compound  space group  case  lab value  method  remark  highest Γ-point phonon frequency [cm⁻¹]
Ir3LaGe2  P6/mmm, #191  -1.5% uniaxial strain along [1-100]  -  DFT (r2SCAN)  without LO-TO splitting  268
ordered Mg0.75Zn0.25O  P4/mmm, #123  -1.5% uniaxial strain along [001]  -  DFT (LDA)  without LO-TO splitting  641
B2 AuZn  Pm-3m  -1.2% biaxial strain in the (001) plane  -  SevenNet-0 (machine-learned potential)  without LO-TO splitting  110
zinc-blende Si0.5Ge0.5  -  +2.4% biaxial strain in the (110) plane, other dimensions held  Si0.5Ge0.5 (diamond-type random alloy, Fd-3m): highest zone-centre phonon 490 cm⁻¹ (film, 300 K, Raman scattering)  PBE+rVV10L  without LO-TO splitting  387
tantalum diboride  P6_3/mmc, #194  -  -  SevenNet-0 (machine-learned potential)  without LO-TO splitting  826
AlScLa2O6  I4/m, #87  -  -  DFT (PBEsol)  without LO-TO splitting  737
ordered KSnP0.5Sb0.5  P3m1, #156  -  -  DFT (PBE)  without LO-TO splitting  260
ordered Ge0.25Si0.75  P2/m, #10  -  Ge0.25Si0.75 (diamond-type random alloy, Fd-3m): highest zone-centre phonon 502 cm⁻¹ (film, 300 K, Raman scattering)  DFT (r2SCAN)  without LO-TO splitting  504
B2PN  -  two-dimensional crystal, -1.5% biaxial strain in its plane  -  DFT (PBEsol)  without LO-TO splitting  1313
tetragonal BaTiO3  P4mm  +1.6% uniaxial strain along [001]  unstrained BaTiO3 (tetragonal perovskite, P4mm): highest zone-centre phonon 520 cm⁻¹ (powder, 300 K, Raman spectroscopy)  DFT (PBE)  without LO-TO splitting  594
MoSiC2  R3m, #160  -  -  DFT (PBEsol)  without LO-TO splitting  778
rock-salt copper monochloride  -  -  CuCl (F-43m): highest zone-centre phonon 173 cm⁻¹ (single crystal, 80 K, Raman)  GFN1-xTB (tight binding)  without LO-TO splitting  161
A15 V3As  Pm-3n, #223  +1.5% biaxial strain in the (110) plane  -  DFT (r2SCAN)  without LO-TO splitting  309
ZrTiO4  I-4m2  -  ZrTiO4 (zirconium titanate, Zr/Ti disordered, Pbcn): highest zone-centre phonon 790 cm⁻¹ (powder, Raman spectroscopy)  DFT (PBEsol)  without LO-TO splitting  660
B2 PtTi  Pm-3m, #221  -  -  MEAM (force field)  without LO-TO splitting  262
alpha-Al2O3  R-3c  at 10 GPa  Al2O3 (corundum, R-3c) at ambient pressure: highest zone-centre phonon 751 cm⁻¹ (ceramic, Raman backscattering)  DFT (PBEsol)  without LO-TO splitting  781
vanadium(IV) selenide  -  two-dimensional crystal, +2% biaxial strain in its plane  -  DFT (PBE)  without LO-TO splitting  327
RhKRbF6  F-43m, #216  -  -  SevenNet-l3i5 (machine-learned potential)  without LO-TO splitting  533
alpha-moly disilicide  I4/mmm, #139  +0.75% biaxial strain in the (110) plane  unstrained MoSi2 (I4/mmm): highest zone-centre phonon 440 cm⁻¹ (Raman scattering)  MACE-MPA-0 (machine-learned potential)  without LO-TO splitting  381
Fe5Co4Ni  Cmmm  -  -  PET-OMat-S (machine-learned potential)  without LO-TO splitting  285
ordered Ba0.5Sr0.5TiO3  Cm, #8  +2% biaxial strain in the (001) plane, other dimensions held  -  DFT (PBEsol)  without LO-TO splitting  694
Al3NiAg  P3m1, #156  -  -  EAM (force field)  without LO-TO splitting  297
VSi  Fm-3m, #225  -  -  DFT (LDA)  without LO-TO splitting  424
Co3IrSi4  R3, #146  +2% uniaxial strain along [0001], other dimensions held  -  DFT (PBE)  without LO-TO splitting  401